We ran PET-OMat-S (machine-learned potential) on Sc3Zr3VBi2 (P-62m) and found that its V/N is 23.0 Å³/atom.

When β-GaS (P6_3/mmc, hexagonal) (under 1 GPa) is calculated with SevenNet-0+D3(BJ) (machine-learned potential), the V/N is 20.7 Å³/atom. Experiment gives GaS (P63/mmc) at ambient pressure a volume of 21.57 Å³/atom (diffraction).